## Ag3AuSe2 [R32], -1% uniaxial strain along [11-20]
r²SCAN+SOC results
remark: doubtful: the gap is so narrow that the bands may be crossed or inverted
calculated energy gap: 0.1 eV
experimental value: unstrained Ag3AuSe2 (I4132): band gap 0.9 eV (powder, diffuse reflectance)

## triclinic SiGe₃Te₄I₄ [P1, no. 1]
HSE12s results
calculated energy gap: 0.9 eV

## rock-salt MgSe [Fm3̄m, no. 225], pressure: 1.5 GPa
PBE0 results
calculated energy gap: 3.4 eV
experimental value: MgSe (zincblende, F-43m) at ambient pressure: band gap 4.0 eV

## cubic SnTaF₆ [Fm3̄m, no. 225]
mBEEF results
calculated energy gap: 0.0 eV

## orthorhombic Cd₂MgSeTe₂ [Imm2, no. 44]
revTPSS results
calculated energy gap: 1.2 eV

## tetragonal MgScNO [P4/mmm, no. 123], pressure: 6 GPa
r2SCAN results
calculated energy gap: 1.2 eV

## orthorhombic MgLuAlO₄ [Imma, no. 74]
r2SCAN results
calculated energy gap: 3.7 eV

## rhombohedral ZnSiO₃ [R3c, no. 161]
HSE06 results
calculated energy gap: 5.8 eV